Calculated properties

Compound; Space group; Theory; Result; experiment
NaCeSe2; R-3m; r2SCAN+rVV10; "C11 84.4 GPa; C12 24.2 GPa; C13 22.8 GPa; C33 50.7 GPa; C44 22.6 GPa; C14 4.6 GPa"; -
Tl4PaSe4; C2/m; r2SCAN+rVV10; theoretical VBM–CBM gap 0.5 eV; -
Fe2Pt8Zn; C2/m; r2SCAN; "magnetisation μ_0M 0.63 T; spin polarization P at the Fermi energy -28 %"; -
Mn3C2; R-3c; r2SCAN; "G-modulus 109 GPa; elastic modulus 283 GPa; lateral contraction ratio ν 0.30; density 6.57 g cm⁻³; hydrostatic bulk modulus 241 GPa; Ranganathan–Ostoja-Starzewski anisotropy index 0.18"; -
NbNi15Sb4; P4/mmm; r2SCAN; "PDOS(E_F) of niobium 4d orbitals per eV per atom of Nb 0.55; PDOS(E_F) of nickel 3d orbitals per eV per atom of Ni 0.72; PDOS(E_F) of antimony 5s orbitals per eV per atom of Sb 0.024; PDOS(E_F) of antimony 5p orbitals per eV per atom of Sb 0.51"; -
LaPd4Al; Cmmm; r2SCAN; "unscreened intraband plasma energy 3.86 eV; lowest unscreened intraband plasma energy over electric-field directions 3.24 eV; lowest plasmon energy ħω_pl 22.77 eV; localised surface plasmon Q factor (−ε_1/ε_2) for 633 nm light 0.29; solar absorptance α_s (opaque) 38 %; fraction of daylight transmitted by a 10-nm-thick film 27 %"; -
Mg6AgIn3; P2_1/m; r2SCAN; "number of 4d electrons per silver atom in filled states 9.9; occupied Ag 4d band centre relative to E_F -5.32 eV; number of 5s electrons per indium atom in filled states 1.5; occupied In 5s band centre relative to E_F -5.45 eV; number of 5p electrons per indium atom in filled states 2.9; occupied In 5p band centre relative to E_F -2.95 eV"; -
Ba2PtNpO6; C2/m; r2SCAN shifted to the HSE06 gap; "index of refraction for 589 nm light polarized perpendicular to the bc-plane 2.23; refractive index n in the crystallographic c direction at λ = 589 nm 2.68; index of refraction along b at a wavelength of 589 nm 2.69"; -
TlCuGaF6; C2; HSE06; maximum absolute site-projected moment within Cu spheres 0.83 Bohr magnetons; -
Rb3YAc2S6; C2/m; r2SCAN+rVV10 shifted to the HSE06 gap; "refractive index at 589 nm normal to the ab plane 2.10; index of refraction along b at a wavelength of 589 nm 2.20; refractive index for 589 nm light polarised parallel to the a-axis 2.20"; -
Ga2GeTe4; I-4; r2SCAN+rVV10; "average Bader charge of Ga 0.68 e; average Bader charge of Ge 0.46 e; average Bader charge of Te -0.45 e"; -
Y6As3TeS2; C2/m; r2SCAN; "hyperbolic bandwidth 0.00 eV; mean imaginary part of the interband dielectric function from 800 to 2500 nm 3.7"; -
ZrTiSb2; P21; r2SCAN; "imaginary dielectric function ε_2 (interband only) at 0.5 eV 27; imaginary dielectric function ε_2 (interband only) at 0.75 eV 21; imaginary dielectric function ε_2 (interband only) at 1 eV 22; imaginary dielectric function ε_2 (interband only) at 1.25 eV 22; imaginary dielectric function ε_2 (interband only) at 1.5 eV 21; imaginary dielectric function ε_2 (interband only) at 2 eV 18"; -
SrMg2Pt2; I4/mmm; r2SCAN; "magnitude of C_Q(Mg) 1.98 MHz; max. NQR freq. (Mg) 0.593 MHz"; -
K2Na2Eu4Ta2O13; C2/c; r2SCAN; "magnitude of C_Q(Na) 1.74 MHz; max. NQR freq. (Na) 0.881 MHz; EFG V_zz (Ta) 22.8 ×10²¹ V/m²; Ta-site field-gradient asymmetry parameter 0.83; magnitude of C_Q(Ta) 1748 MHz; max. NQR freq. (Ta) 347 MHz"; -
BaZnSbF; P4/nmm; r2SCAN; volume per atom 24 Å³ per atom; volume 24.08 Å³/atom (293 K, diffraction)